Computed values

Ta5Fe (P4/mmm) by MACE-MPA-0 (machine-learned potential) -> mean atomic volume 17.0 Å^3/atom
monoclinic Co3PtCu4 (P2/m, No. 10), ε_biax = +1.6% in the (001) plane by EAM (force field) -> mean atomic volume 11.8 Å^3/atom
tetragonal Sr2CoO3Cl (P4/nmm, No. 129), NM calculation by r2SCAN -> mean atomic volume 15.1 Å^3/atom; vs measured: Sr2CoO3Cl (P4/nmm): volume = 15.22 Å³/atom (diffraction)
trigonal GaBi4Se7 (P-3m1, No. 164) by r2SCAN+rVV10 -> mean atomic volume 27.6 Å^3/atom